Calculated properties

| Formula | Symmetry | Case | Method | Remark | Result | lab value |
|---|---|---|---|---|---|---|
| Hf1 Pt2 Ti1 W2 | No. 44 | - | r2SCAN meta-GGA | without LO-TO splitting | highest Γ-point phonon frequency 256 cm⁻¹ | - |
| Ti3C2Ge MAX phase | - | (0001)-plane biaxial strain: -0.8% | HISS+SOC | - | density of states within about 0.4 eV of the Fermi energy 0.249 states/eV per atom | - |
| Ag1 Al1 Cd2 S4 | No. 121 | - | HSE06 hybrid DFT | - | formation energy per atom -0.8 eV/atom | - |
| La2S2BrI | Pmm2 | - | SG4 | - | direction-averaged hole mass m_h (harmonic mean) 0.759 m_0 | - |
| Ca1 Co1 O8 S2 | No. 12 | - | AM05 | doubtful: it includes the strain energy of another functional's geometry | formation energy per atom -1.6 eV/atom | - |
| Br3 Cl1 Cs1 O1 V1 | No. 1 | at the lattice parameters of RbVOBr3Cl | HSE06 hybrid DFT | - | computed minimum direct energy gap 2.162 eV | - |
| zinc-blende aluminum arsenide | No. 216 | under 6 GPa pressure | SCAN | - | computed band gap E_g 1.6 eV | AlAs (zinc blende, F-43m) at ambient pressure: band gap = 2.1 eV (photoresponse of surface barrier contact) |
| Cu2 Pt1 Sc1 | No. 123 | under 10 GPa pressure | r2SCAN meta-GGA | - | a 3.774 Å; lattice constant c 3.870 Å; density 11.06 g/cm³; avg. NN distance r_NN 2.669 Å; mean distance d_avg of the 12 nearest atoms from the Cu site 2.692 Å | - |
| matlockite-type BaFI | No. 129 | - | DFT-LDA | - | formation energy per atom -3.2 eV/atom | - |
| Cu3 Ni3 Sn2 | No. 69 | (100)-plane biaxial strain: -1.5% | r2SCAN meta-GGA | - | V/N 13 Å³ per atom | - |
| Co1 Nb2 Ti3 | No. 123 | - | optB86b-vdW | - | density of states within about 0.4 eV of the Fermi energy 1.257 states/eV per atom | - |
| As3 P1 Sc4 | No. 65 | - | PET-OMat-S (machine-learned potential) | - | lowest optical phonon frequency at Γ (imaginary shown as negative) 111.2 cm⁻¹ | - |
| Al1 Au1 S2 | No. 84 | - | rev-vdW-DF2 | - | compression modulus 16 GPa | - |
| La4O | Pm-3m | -0.8% biaxial strain in the (110) plane | HSE06 hybrid DFT | without LO-TO splitting | highest Γ-point phonon frequency 247 cm⁻¹ | - |
| LaHgBiO | P4/nmm | - | SCAN+rVV10 | - | V/N 23 Å³ per atom | - |
| Al1 As1 In3 P3 | No. 38 | at the lattice parameters of Ga3AlP3As | HSE06 hybrid DFT | - | avg. NN distance r_NN 2.339 Å; mean distance d_avg of the 4 nearest atoms from the In site 2.422 Å | - |
| Pb1 Se2 Te2 Zn3 | No. 6 | - | HSE06 hybrid DFT | - | mean distance d_avg of the 4 nearest atoms from the Pb site 2.942 Å | - |
| Cd1 Co1 S2 | No. 115 | - | LAK | not the ground state | computed band gap E_g 1.0 eV | - |
| Ca2 Li1 P1 Se1 | No. 123 | -4.5% (001) biaxial strain, out-of-plane dimension fixed | evGW0@r²SCAN | - | computed band gap E_g 2.9 eV | - |
| O6 S1 Sb2 | No. 15 | - | r²SCAN+D3(BJ) | - | computed band gap E_g 3.6 eV | - |
| Lu2 O2 Te1 | No. 164 | (10-10)-plane biaxial strain: -1% | PET-OMat-S (machine-learned potential) | - | strain energy 2.296 meV per atom; average in-plane stress (σ_xx + σ_yy)/2 (tensile > 0) -2.125 GPa | - |
| B6 Ga2 N5 P3 | No. 156 | - | DFT (PBEsol) | - | lowest optical phonon frequency at Γ (imaginary shown as negative) 81.63 cm⁻¹ | - |
| SiN2 | Pa-3 | -2% uniaxial strain along [111] | N12 | - | static ε_r 11 | - |
| GaAlN2 | P4/nmm | +3% shear strain between [110] and [001] | DFT-LDA | - | strain energy 6.466 meV per atom; shear component of the stress tensor 7.869 GPa | - |
| Rh2Ni4In2BC | I4/mmm | - | SevenNet-l3i5 (machine-learned potential) | doubtful: the cell is unstable against strain in DFT | single-crystal elastic constant C11 101.6 GPa; single-crystal elastic constant C12 254.2 GPa; single-crystal elastic constant C13 106.8 GPa; single-crystal elastic constant C33 287.9 GPa; single-crystal elastic constant C44 16.84 GPa | - |
| Bi3 Br2 Ca6 I1 | No. 12 | - | r2SCAN meta-GGA | - | direction-averaged hole mass m_h (harmonic mean) 0.415 m_0 | - |
| LaHf2Hg3In6 | C2/m | - | HSE06 hybrid DFT | - | V/N 23 Å³ per atom | - |
| Ba4 Hf3 O10 | No. 139 | shear strain of +0.75% between the [100] and [001] directions | HSE06 hybrid DFT | - | avg. NN distance r_NN 2.249 Å; distance from oxygen to the closest atom in its first coordination shell 2.072 Å; maximum first-shell bond length around oxygen 2.114 Å | - |
| Ga5 N3 P2 | No. 160 | - | r2SCAN meta-GGA | - | V/N 15 Å³ per atom | - |
| BaPb2F6 | Immm | at 10 GPa | r2SCAN meta-GGA | - | lowest optical phonon frequency at Γ (imaginary shown as negative) 64.72 cm⁻¹; mean clamped-ion dielectric constant 2.972; polarization-averaged long-wavelength refractive index 1.724 | - |
| Cd3 Se4 Te1 Zn2 | No. 8 | - | PET-MAD-S 1.6 (machine-learned potential) | - | V/N 27 Å³ per atom | - |
| As2 Li3 Y1 | No. 164 | at the lattice parameters of Li3YP2 | mBEEF | - | computed band gap E_g 0.3 eV | - |